Simulation summary

When Ta2Pd (P4/nmm) is calculated with MS-PBEl, the E_form is -0.3 eV per atom.
In the lab, CrN (Fm-3m) shows a highest zone-centre phonon of 403 cm⁻¹ (film, 300 K, far-infrared ellipsometry). When CrN (chromium nitride) (P-62m) is calculated with r2SCAN (remark: without LO-TO splitting), the highest optical phonon frequency at Γ is 713 cm⁻¹.
We ran LDA on LaSeO3Cl (P21/m) and found that its mean atomic volume is 22 Å³/atom.
When SrMgAu2Si2 (P-3m1) (at the lattice parameters of SrMgCu2Si2) is calculated with HSE06, the near-Fermi-level density of states (DOS, window half-width ≈ 0.2 eV) is 0.296 states/eV per atom.